- Pd8Mn2Nb (C2/m, monoclinic): DFT (r2SCAN) maximum local spin magnetic moment μ_spin within a sphere 4.14 Bohr magnetons
- AlGaPt2Ti2 (P-6m2, hexagonal): DFT (r2SCAN) maximum local spin magnetic moment μ_spin within a sphere 0.43 Bohr magnetons
- Cr6MgGe6 (Amm2, orthorhombic): DFT (r2SCAN) maximum local spin magnetic moment μ_spin within a sphere 2.79 Bohr magnetons
- ScPdZnO4 (C2/c, monoclinic): DFT (r2SCAN) maximum local spin magnetic moment μ_spin within a sphere 0.53 Bohr magnetons, E(best non-AM order) − E(best AM order) -25 meV per magnetic atom
- AlMn3Zr2 (P6_3/mmc, hexagonal): DFT (r2SCAN) maximum local spin magnetic moment μ_spin within a sphere 3.38 Bohr magnetons, E(best non-AM order) − E(best AM order) -56 meV per magnetic atom
- Sc3Mn3Se8 (R-3m, rhombohedral): DFT (r2SCAN) maximum local spin magnetic moment μ_spin within a sphere 4.24 Bohr magnetons
- Fe6YAs4 (P-6m2, hexagonal): DFT (r2SCAN) maximum local spin magnetic moment μ_spin within a sphere 2.79 Bohr magnetons
- SnCr2TeO8 (Cmmm, orthorhombic): r²SCAN+U maximum local spin magnetic moment μ_spin within a sphere 2.42 Bohr magnetons
- PtEuGe3 (I4mm, tetragonal): DFT (r2SCAN) maximum local spin magnetic moment μ_spin within a sphere 6.81 Bohr magnetons
- Zn2IrMn (P4/mmm, tetragonal): DFT (r2SCAN) maximum local spin magnetic moment μ_spin within a sphere 3.80 Bohr magnetons
- AgTiZr2N (P4/mmm, tetragonal): DFT (r2SCAN) maximum local spin magnetic moment μ_spin within a sphere 0.45 Bohr magnetons
- Al4CuMn3 (P4/mmm, tetragonal): DFT (r2SCAN) maximum local spin magnetic moment μ_spin within a sphere 3.13 Bohr magnetons
- V5CAs3 (P6_3/mcm, hexagonal): DFT (r2SCAN) maximum local spin magnetic moment μ_spin within a sphere 0.93 Bohr magnetons, E(best non-AM order) − E(best AM order) -9.6 meV per magnetic atom
- BiMnRb (P4/nmm, tetragonal): r²SCAN+rVV10 maximum local spin magnetic moment μ_spin within a sphere 4.37 Bohr magnetons [observed: ordered moment 4.24 μB (for Mn, at 4.2 K, by neutron diffraction, on a powder)]
- YCo4Ga8 (I4/mmm): DFT (r2SCAN) maximum local spin magnetic moment μ_spin within a sphere 1.09 Bohr magnetons, E(best non-AM order) − E(best AM order) -0.6 meV per magnetic atom
- dicesium lithium hexacyanochromate(III) (Cs2LiCr(CN)6) (P2_1/c, monoclinic): DFT (r2SCAN) maximum local spin magnetic moment μ_spin within a sphere 2.24 Bohr magnetons, average spin splitting within 1 eV below the valence band maximum 0.001 eV, average spin splitting in the lowest 1 eV of unoccupied states 0.00 eV, E(best non-AM order) − E(best AM order) 0.2 meV per magnetic atom
- SrIrSiO6 (P312): DFT (r2SCAN) maximum local spin magnetic moment μ_spin within a sphere 1.08 Bohr magnetons
- Sn3RhV12 (Pmmm, orthorhombic): DFT (r2SCAN) maximum local spin magnetic moment μ_spin within a sphere 1.23 Bohr magnetons
- cobalt sesquisulfide (Co2S3) (P-31c, trigonal): DFT (r2SCAN) maximum local spin magnetic moment μ_spin within a sphere 1.93 Bohr magnetons
- AgOsCl6 (P42/m): DFT (r2SCAN) maximum local spin magnetic moment μ_spin within a sphere 1.55 Bohr magnetons, E(best non-AM order) − E(best AM order) -22 meV per magnetic atom
- Cu6Pd5Co (Immm, orthorhombic): DFT (r2SCAN) maximum local spin magnetic moment μ_spin within a sphere 1.97 Bohr magnetons
- lead manganese tungstate (Pb2MnWO6) (Pnma, orthorhombic): r²SCAN+U maximum local spin magnetic moment μ_spin within a sphere 4.19 Bohr magnetons, E(best non-AM order) − E(best AM order) -1.2 meV per magnetic atom
- Al10Ru2U (Cmcm, orthorhombic): DFT (r2SCAN) maximum local spin magnetic moment μ_spin within a sphere 2.44 Bohr magnetons
- Co3ZnO7 (R-3, rhombohedral): r²SCAN+U maximum local spin magnetic moment μ_spin within a sphere 0.93 Bohr magnetons
- Ir6RuMn (P-6m2, hexagonal): DFT (r2SCAN) maximum local spin magnetic moment μ_spin within a sphere 3.53 Bohr magnetons
- bunsenite (nickel(II) oxide): r²SCAN+U maximum local spin magnetic moment μ_spin within a sphere 1.66 Bohr magnetons [observed: ordered moment 1.9 μB (rhombohedrally distorted rocksalt, antiferromagnetic, for Ni, 7.7 K, neutron powder diffraction)]
- Ti3Sb (Pmmn, orthorhombic): DFT (r2SCAN) maximum local spin magnetic moment μ_spin within a sphere 0.84 Bohr magnetons
- VLiHP2O7 (P-1, triclinic): r²SCAN+U maximum local spin magnetic moment μ_spin within a sphere 2.27 Bohr magnetons
- MnZn3S4 (P3m1, trigonal): DFT (r2SCAN) maximum local spin magnetic moment μ_spin within a sphere 4.10 Bohr magnetons
- Ag2IrCl2F4 (P-1): DFT (r2SCAN) maximum local spin magnetic moment μ_spin within a sphere 0.50 Bohr magnetons
- CuNi3Se4 (P-4m2): DFT (r2SCAN) maximum local spin magnetic moment μ_spin within a sphere 0.69 Bohr magnetons, E(best non-AM order) − E(best AM order) -14 meV per magnetic atom
- W2CrAlO8 (P2/c, monoclinic): r²SCAN+U maximum local spin magnetic moment μ_spin within a sphere 2.44 Bohr magnetons, E(best non-AM order) − E(best AM order) -12 meV per magnetic atom